1. ilmenite-type NaNbO3 (R-3): PBE volume per atom 13.3 Å³ per atom [expt.: volume = 12.83 Å³/atom (diffraction)]
2. potassium orthotungstate (C2/m, #12): PET-MAD-S 1.6 (machine-learned potential) volume per atom 18.2 Å³ per atom [expt.: volume = 18.36 Å³/atom (diffraction)]
3. GaAl3P3As (Cm, #8): GFN1-xTB (tight binding) volume per atom 21.7 Å³ per atom
4. VTaO4 (Cmmm, #65): PBEsol volume per atom 10.9 Å³ per atom